DFT results

HSEsol run on tetragonal Zn18Cd17BaSe36 (I-42m) finished: net spin moment = 0.00 μ_B/atom
r2SCAN+U run on monoclinic W2SrO6 (C2/m) (remark: the magnetic order is undecided) finished: net spin moment = 0.22 μ_B/atom
r2SCAN meta-GGA run on orthorhombic Re2W4SrN9 (Amm2) finished: net spin moment = 0.00 μ_B/atom
optB86b-vdW run on tetragonal MgLiKTe2 (I-4m2) finished: net spin moment = 0.00 μ_B/atom
r2SCAN meta-GGA run on orthorhombic ordered Sn0.25Ge0.75O2 (Cmmm) finished: net spin moment = 0.00 μ_B/atom
r2SCAN+rVV10 run on tetragonal ordered Sr0.5Ca0.5S (P4/mmm) finished: net spin moment = 0.00 μ_B/atom
r2SCAN meta-GGA run on V10FeAl (P-3m1) finished: net spin moment = 0.00 μ_B/atom
OFR2 run on trigonal V2Ti2Rh2N3 (P-3m1) finished: net spin moment = 0.00 μ_B/atom
r2SCAN+rVV10 run on tetragonal MoVO5 (P4/n) finished: net spin moment = 0.00 μ_B/atom
r2SCAN meta-GGA run on tetragonal Cs4TeO5 (I4) finished: net spin moment = 0.00 μ_B/atom
r2SCAN meta-GGA run on orthorhombic Al7YN8 (Pmc21) finished: net spin moment = 0.00 μ_B/atom
r2SCAN meta-GGA run on tetragonal Sc2P3N7 (P-421m) finished: net spin moment = 0.00 μ_B/atom
r2SCAN meta-GGA run on RbZr4TaO2N4 (P-6m2) finished: net spin moment = 0.00 μ_B/atom
r2SCAN meta-GGA run on rhombohedral Mo6NdSb2Te6 (R-3) (remark: 4f moments left out) finished: net spin moment = 0.00 μ_B/atom
r2SCAN meta-GGA run on orthorhombic NbBiO4 (Cmc21) finished: net spin moment = 0.00 μ_B/atom
HSE06 hybrid DFT run on tetragonal PbCa3O4 (I4/mmm) finished: net spin moment = 0.00 μ_B/atom
r2SCAN meta-GGA run on triclinic Cs6K6Ge8Ta6Si4O45 (P1) finished: net spin moment = 0.00 μ_B/atom
r2SCAN meta-GGA run on tetragonal Os3CoY2Si4 (P-4m2) finished: net spin moment = 0.00 μ_B/atom
r2SCAN meta-GGA run on Nb2Ru5SiB2 (P4/mbm) finished: net spin moment = 0.00 μ_B/atom
r2SCAN meta-GGA run on rhombohedral Co3Fe4V (R-3m) finished: net spin moment = 1.83 μ_B/atom
r2SCAN meta-GGA run on orthorhombic Pt8Na2P (Amm2) finished: net spin moment = 0.00 μ_B/atom
r2SCAN meta-GGA run on orthorhombic ordered K0.75Li0.25Si (Pnma) finished: net spin moment = 0.00 μ_B/atom
r2SCAN+rVV10 run on IrPt4Cu9Ga2 (Cmmm) finished: net spin moment = 0.00 μ_B/atom
r2SCAN meta-GGA run on orthorhombic FeCo2Si (Cmcm) finished: net spin moment = 1.48 μ_B/atom; vs lab value: FeCo2Si (L2_1 Heusler, Fm-3m): saturation moment per atom = 1.492 μB (5 K, SQUID magnetometry)
r2SCAN+rVV10 run on tetragonal Ta3Sr2Cs3O10 (I4/m) finished: net spin moment = 0.00 μ_B/atom
r2SCAN+rVV10 run on tetragonal Mg2SiTe4 (I-4) finished: net spin moment = 0.00 μ_B/atom
r2SCAN+rVV10 run on tetragonal In4As3Te (I-42m) finished: net spin moment = 0.00 μ_B/atom
r2SCAN meta-GGA run on tetragonal W4TaGeB2 (I4/mcm) finished: net spin moment = 0.00 μ_B/atom
r2SCAN meta-GGA run on ZrMoO5 (C2/c) finished: net spin moment = 0.00 μ_B/atom
r2SCAN0 run on hexagonal Nd2O3 (remark: 4f moments left out) finished: net spin moment = 0.00 μ_B/atom
r2SCAN+rVV10 run on monoclinic ZrAgKTe2S (P21/m) finished: net spin moment = 0.00 μ_B/atom
r2SCAN+U run on Cu2Ti4O9 (C2/m) finished: net spin moment = 0.00 μ_B/atom